MnBr2 (P-3m1)
functional: B3LYP
remark: it relaxed far from the starting structure
theoretical Eg: 4.73 eV
experiment: MnBr2 (P-3m1): band gap 5.1 eV (film, 2 layers, 1.7 K, scanning tunnelling spectroscopy)

AlOCl (Pmmn)
functional: optB88-vdW
atomic volume: 15.0 Å3/atom
experiment: volume 16.71 Å³/atom (diffraction)

pyrite-type MnSe2, single point on the r2SCAN geometry
functional: B3LYP
theoretical Eg: 1.95 eV

Au2LaGe2 (I4/mmm)
functional: revPBE+D3
cell length a: 4.382 Å
length of lattice vector c: 10.536 Å
experiment: a = 4.422, c = 10.45 Å (ThCr2Si2-type tetragonal, 300 K, powder XRD)

orthorhombic GaNdO3
functional: HSE06+D3
atomic volume: 11.3 Å3/atom
experiment: volume 11.44 Å³/atom (diffraction)

C15 Ir2Lu
functional: r2SCAN, corrected for spin-orbit coupling
E_f: -0.89 eV/atom

GdK3F6 (P2_1/c)
functional: PET-OMat, harmonic, on a structure that the potential relaxed and DFT didn't
remark: without LO-TO splitting
highest-frequency Γ mode without LO–TO splitting: 442 cm^-1

vacancy-ordered double perovskite Rb2TeBr6
functional: rev-vdW-DF2
E_f: -1.08 eV/atom

CuH (P63mc)
functional: revPBE+D3
cell length a: 2.777 Å
length of lattice vector c: 4.455 Å
experiment: a = 2.893, c = 4.614 Å (wurtzite)

gamma-Ge3N4 (Fd-3m)
functional: r2SCANh
elastic stiffness constant C33: 425 GPa
elastic stiffness constant C44: 253 GPa
elastic stiffness constant C66: 253 GPa

GaTlTe2 (I4/mcm)
functional: revPBE
atomic volume: 34.3 Å3/atom
experiment: volume 30.48 Å³/atom (diffraction)

Mn2SrAs2 (P-3m1)
functional: HSEsol
theoretical Eg: 0.96 eV